First-principles data

Task: estimate the r2SCAN result for Hf6C in P-31m.
Answer: atomic volume 20 Å³/atom

Q: What does r2SCAN give for Ca2Pd12Ge7 in #174?
A: The atomic volume is 17 Å³/atom.

Task: estimate the r2SCAN result for FeGaAl in #129.
Answer: atomic volume 13 Å³/atom

Q: What does r2SCAN give for Ti2Cr2C3 in R-3m?
A: The atomic volume is 11 Å³/atom.

Q: What does r²SCAN+rVV10 give for Sc4TiCo5 in #123 (spin-unpolarized)?
A: The atomic volume is 14 Å³/atom.

Q: What does r²SCANh give for Pb16HfTi7O32 in Cm (no spin)?
A: The atomic volume is 18 Å³/atom.

Task: estimate the r2SCAN result for HfNbC2 in #123.
Answer: atomic volume 12 Å³/atom

Task: estimate the r²SCAN+U result for BiW7(P2O7)8 in #2.
Answer: atomic volume 13 Å³/atom

Task: estimate the r2SCAN result for Ti63Ga in #42.
Answer: atomic volume 17 Å³/atom

Task: estimate the r2SCAN result for Na2ZnAlF7 in Imma.
Answer: atomic volume 12 Å³/atom
Measurements on Na2ZnAlF7 (Imma) find a volume of 11.93 Å³/atom (diffraction).

Task: estimate the r2SCAN result for orthorhombic perovskite CaVO3.
Answer: atomic volume 11 Å³/atom

Task: estimate the r2SCAN result for Zr2TiN in #194.
Answer: atomic volume 17 Å³/atom

Task: estimate the PBE0 result for Sr3CaO4 in Pm-3m.
Answer: atomic volume 16 Å³/atom

Q: What does HSE06 give for In5SnSb3Te in #1?
A: The atomic volume is 36 Å³/atom.

Task: estimate the r2SCAN result for Zr3N4 in #62.
Answer: atomic volume 12 Å³/atom
Experimentally, Zr3N4 (I-43d) has a volume of 10.94 Å³/atom (diffraction).

Task: estimate the HSE06 result for Ba15CaZr4Ti12O48 in #160.
Answer: atomic volume 13 Å³/atom